Computed values

rock-salt BaTe, at a pressure of 2 GPa
functional: GW (G0W0@PBE)
calculated energy gap: 2.3 eV

CsCl-type RuAl
functional: r2SCAN
total EPC strength λ: 0.389
average distance an electron travels between collisions at 300 K: 8.743 nm

cubic antiperovskite Sr<sub>3</sub>NSb, at a pressure of 3 GPa
functional: PBEsol
remark: doubtful: the gap is so narrow that the bands may be crossed or inverted
calculated energy gap: 0.1 eV
lab value: Sr3NSb (Pm-3m) at ambient pressure: band gap 1.15 eV (powder, diffuse reflectance)

zinc-blende BeSe (F-43m)
functional: GW (G0W0@PBE)
calculated direct band gap: 5.655 eV
lab value: smallest direct gap 5.5 eV (zincblende, direct gap at zone centre)

rutile MgF2 (P42/mnm), at 9 GPa
functional: GLLB-SC
calculated energy gap: 13.2 eV
lab value: MgF2 (P42/mnm) at ambient pressure: optical gap 11.8 eV (single crystal)

TlBiTeSe (C2/m)
functional: rev-vdW-DF2
conduction-band effective mass: 0.10 m0

ZrWN (P3m1)
functional: PBEsol
Debye temperature (elastic): 454.1 K

Ag (Fm-3m), at 20 GPa
functional: PBE
density of states N(E) averaged over approximately E<sub>F</sub> ± 0.2 eV: 0.239 states/eV per atom
average Fermi velocity: 14.93 10⁵ m/s

hexagonal Na<sub>3</sub>Sb, (0001) plane strained biaxially by +2%, remaining dimensions unchanged
functional: PBE+D3(BJ)
hole eff. mass (directional harmonic avg.): 0.179 m0

L12 LaPd3 (Pm-3m), -2.4% biaxial strain in the (001) plane
functional: PBEsol
lowest zone-center optical phonon frequency (negative if imaginary): 97.31 cm⁻¹
phonon resistivity ρ<sub>ph</sub> perpendicular to c at T = 300 K: 6.962 micro-ohm cm
c-axis resistivity due to electron-phonon scattering at 300 K: 7.077 micro-ohm cm
total EPC strength λ: 0.115
average distance an electron travels between collisions at 300 K: 27.58 nm

Zr3TiN4 (Cmmm)
functional: PBEsol
total EPC strength λ: 0.745
average distance an electron travels between collisions at 300 K: 4.538 nm

intermetallic AuIn<sub>2</sub> (Fm-3m, cubic)
functional: MS2
cell volume per atom: 23 Å^3/atom
lab value: volume 22.91 Å³/atom (diffraction)